K2TlSb (Fm-3m) by hybrid DFT (HSE06) -> mean atomic volume 35.8 Å³/atom
Ca3Co2O6 (R-3c) by DFT (r2SCAN) -> mean atomic volume 11.1 Å³/atom
Ca5Ge3 (I4/mcm) by DFT (r2SCAN) -> mean atomic volume 27.4 Å³/atom [experiment: volume 27.69 Å³/atom (diffraction)]
RbF2 (I4/mmm) by hybrid DFT (HSE06) -> mean atomic volume 22.5 Å³/atom
Mg2ZnTeO6 (P1) by PBE0 -> mean atomic volume 11.1 Å³/atom
PbMoO4 (I41/amd) by DFT (r2SCAN) -> mean atomic volume 17.1 Å³/atom [experiment: PbMoO4 (I41/a): volume 14.90 Å³/atom (diffraction)]
Y3PS3 (I4132) by DFT (r2SCAN) -> mean atomic volume 25.2 Å³/atom
SrAg (Pm-3m) by DFT (PBE) -> mean atomic volume 30.5 Å³/atom [experiment: SrAg (Pnma): volume 31.59 Å³/atom (diffraction)]
HfSn (P213) by DFT (r2SCAN) -> mean atomic volume 22.5 Å³/atom [experiment: volume 21.88 Å³/atom (diffraction)]
CaZrHg6 (Fm-3m) by DFT (PBEsol) -> mean atomic volume 21.9 Å³/atom
KNbS2 (P63/mmc) by rev-vdW-DF2 -> mean atomic volume 19.9 Å³/atom [experiment: volume 19.65 Å³/atom (diffraction)]
NaVO2F2 (P21) by DFT (r2SCAN) -> mean atomic volume 12.7 Å³/atom [experiment: volume 12.96 Å³/atom (diffraction)]
ZrBeB (Immm) by DFT (r2SCAN) -> mean atomic volume 11.8 Å³/atom
MgIrBi (F-43m) by DFT (r2SCAN) -> mean atomic volume 21.8 Å³/atom
TiMoB2O8 (Pmma), no spin by DFT (r2SCAN) -> mean atomic volume 8.4 Å³/atom
KHfS2 (P63/mmc) by DFT (PBE) -> mean atomic volume 22.1 Å³/atom
Mg4Pd5As4 (P-43m) by DFT (r2SCAN) -> mean atomic volume 17.6 Å³/atom
KInO (C2/m) by r2SCAN+rVV10 -> mean atomic volume 22.2 Å³/atom
Re2O5(SO4)2 (Pbcm) by r2SCAN+rVV10 -> mean atomic volume 12.5 Å³/atom [experiment: volume 12.70 Å³/atom (153 K, diffraction)]
Sc2Ag2C (P-3m1) by DFT (r2SCAN) -> mean atomic volume 17.5 Å³/atom
Mg2CuCd2P3 (Imm2) by DFT (r2SCAN) -> mean atomic volume 20.4 Å³/atom
AgCd2AlTe4 (I-42m) by r2SCAN+rVV10 -> mean atomic volume 32.4 Å³/atom
MgAl2S4 (Pnma) by DFT (r2SCAN) -> mean atomic volume 19.2 Å³/atom [experiment: volume 19.10 Å³/atom (diffraction)]
fluorite-type PdH2 by DFT (r2SCAN) -> mean atomic volume 7.3 Å³/atom
Th4Be3C5 (Pmm2) by vdW-DF3-opt2 -> mean atomic volume 15.5 Å³/atom
tetradymite-type Sb2Te2Se by rev-vdW-DF2 -> mean atomic volume 30.9 Å³/atom [experiment: volume 30.32 Å³/atom (302 K, diffraction)]
Sb3Te2S (P-3m1) by r2SCAN+rVV10 -> mean atomic volume 30.2 Å³/atom
Na2AuIn (F-43m) by DFT (r2SCAN) -> mean atomic volume 21.4 Å³/atom
BaZnO2 (P3221) by r2SCAN+rVV10 -> mean atomic volume 16.6 Å³/atom [experiment: volume 16.84 Å³/atom (diffraction)]
MoAs2Te2 (P3m1) by r2SCAN+rVV10 -> mean atomic volume 25.8 Å³/atom
ZrCu (Cmcm) by DFT (r2SCAN) -> mean atomic volume 17.4 Å³/atom
TlAu(SO4)2 (C2/m) by r2SCAN+rVV10 -> mean atomic volume 13.8 Å³/atom